In the lab, AlP (F-43m) shows a density of 2.36 g/cm³ (sphalerite, X-ray density) and a = 5.46 Å (300 K). According to LDA, cubic aluminium phosphide has a density of 2.387 g/cm³, a mean distance to the nearest neighbour of 2.357 Å, a lattice constant a of 5.443 Å and a mean distance from the Al site to its 4 nearest neighbours of 2.357 Å.

At the r2SCAN level, MgCuSSe [P3m1] (remark: without LO-TO splitting) shows a top optical phonon of 373 cm⁻¹.

At the r2SCAN level, an atomically thin sheet of SnS2 (tin(IV) sulfide) shows a lattice constant a of 3.669 Å, a mean distance to the nearest neighbour of 2.574 Å and a height between the outermost atoms of 2.923 Å.

At the MACE-MPA-0 (machine-learned potential) level, Sr2RuNbO6 [C2/m] (+0.8% biaxial strain in the (001) plane) shows an energy relative to the unstrained cell of 1.078 meV/atom and a mean in-plane stress, positive in tension of 1.649 GPa.

According to PBE, Cs3InI3Br3 [R3m] (at 1 GPa) has a calculated band gap of 1.99 eV.

At the PET-MAD-S 1.6+D3(BJ) (machine-learned potential) level, Sb2SSeTe [R3m, rhombohedral] shows a volume of 27.8 Å³ per atom.

According to r2SCAN, Sn3PbGe4Si4 [Cm, monoclinic] (uniaxial [010] strain of -0.5%) has an energy relative to the unstrained cell of 0.252 meV/atom and a uniaxial stress, positive in tension of -0.547 GPa.

At the PET-MAD-S 1.6+D3(BJ) (machine-learned potential) level, HfZrNi2Sn2 [R3m] (+2% uniaxial strain along [0001]) shows an energy relative to the unstrained cell of 3.751 meV/atom and a uniaxial stress, positive in tension of 3.207 GPa.

According to LDA, MnPtNi6 [Pmm2] (on the lattice of MnCoNi6) has a density of states within about 0.2 eV of the Fermi level of 1.526 states/eV per atom, a spin polarisation near the Fermi level of -25.99 % and a largest spin moment on one atom of 2.923 μB.

Measurements on GeO2 (P3221) find a band gap of 6.6 eV (hexagonal, quartz type). At the rSCAN level, α-quartz germanium oxide shows a calculated band gap of 3.81 eV.

According to PET-OMat-S (machine-learned potential), V2TaWC4 [C2/m, monoclinic] has a volume of 10.0 Å³ per atom.

At the PET-OMat-S (machine-learned potential) level, TiSiC2 [Cm] shows a volume of 11.9 Å³ per atom.

At the PBE+U level, Gd3Ni2Ga5Ge4 [Immm] shows a net moment of 1.53 μB per atom.

At the PET-OMat-S (machine-learned potential) level, HfAuAl [F-43m, cubic] shows a longitudinal speed of sound in a polycrystal of 4.244 km/s, a transverse speed of sound in a polycrystal of 2.142 km/s and an elastic Debye temperature of 260.6 K.

According to CHGNet 0.3.0 (machine-learned potential), monoclinic aluminium niobate (uniaxial [001] strain of -0.5%) has an energy relative to the unstrained cell of 0.197 meV/atom and a uniaxial stress, positive in tension of -0.977 GPa.

At the PET-OMAD-S (machine-learned potential) level, BaPbTi2O6 [P4/mmm] shows a lowest optical phonon at the zone centre (negative if imaginary) of -163.4 cm⁻¹.

At the revPBE+D3 level, LiNaCl2 [R-3m, rhombohedral] (at 9 GPa) shows a volume of 16.3 Å³ per atom.

At the SevenNet-0+D3(BJ) (machine-learned potential) level, GeSi6C7 [R3m] shows an energy of formation of -0.22 eV per atom.

According to PBE, MnCdSn2O6 [R3, rhombohedral] (remark: doubtful) has a density of states within about 0.2 eV of the Fermi level of 0.058 states/eV per atom and a spin polarisation near the Fermi level of 81.87 %.

According to PBEsol, Mg2CdZnO4 [P3m1, trigonal] ((11-20) plane strained biaxially by +2%) has a lowest optical phonon at the zone centre (negative if imaginary) of 53.17 cm⁻¹.

At the r2SCAN+D3(BJ) level, CuPt-ordered InAlP2 [R3m] shows an energy relative to the P-4m2 order of 15.44 meV/atom.

Experimentally, unstrained PbTiO3 (P4mm) has a density of 7.9 g/cm³ (single crystal). Experimentally, unstrained PbTiO3 (tetragonal perovskite, P4mm) has a = 3.899, c = 4.153 Å. At the PBEsol level, tetragonal lead titanium oxide ((110) plane strained biaxially by +2%) shows a lattice constant a of 3.881 Å, a density of 7.693 g/cm³, a mean distance to the nearest neighbour of 1.991 Å, a shortest distance from Ti to its first shell of neighbours of 1.751 Å, a longest distance from Ti to its first shell of neighbours of 1.983 Å and a strain normal to the (110) plane of -0.989 %.

According to PBEsol, TcO3 (technetium trioxide) [Pm-3m, cubic] has a Poisson's ratio (Hill average) of 0.274, a longitudinal speed of sound in a polycrystal of 9.153 km/s, a transverse speed of sound in a polycrystal of 5.106 km/s and an elastic Debye temperature of 722.2 K.

Measurements on unstrained LaSb5O12 (R-3m) find a volume of 13.96 Å³/atom (293 K, diffraction). According to revPBE, LaSb5O12 [R-3m, rhombohedral] ((0001) plane strained biaxially by -2.4%) has a volume of 15.0 Å³ per atom.